Calculated properties

Formula, Symmetry, Theory, Result, experiment
TlMgCl3, Pm-3m, r2SCAN meta-GGA, calculated least direct gap 4.82 eV, -
orthorhombic lithium fluoride LiF, Immm, r²SCAN+rVV10, volume 9 Å³ per atom, LiF (Fm-3m): volume = 8.17 Å³/atom (diffraction)
orthorhombic CrKO2F3, Pmm2, HSE06 hybrid DFT, calculated least direct gap 2.85 eV, -
CoCl2·2H2O, I-4m2, r2SCAN meta-GGA, volume 12 Å³ per atom, "CoH4Cl2O2 (C2/m): volume = 12.02 Å³/atom (5 K, diffraction)"
tetragonal potassium niobium bromide KNbBr6, I-4, r²SCAN+rVV10, net moment 0.0 μB per atom, -
Li7TlBi2Te, I4mm, r2SCAN meta-GGA, net moment 0.0 μB per atom, -
cubic rubidium radium magnesium bromide Rb2RaMgBr6, Fm-3m, r²SCAN+rVV10, density 3.84 g/cm³; energy above competing phases 123 meV/atom; cohesive energy 3.36 eV/atom, -
RhTl2, I4/mcm, r2SCAN meta-GGA, bulk modulus 74 GPa, -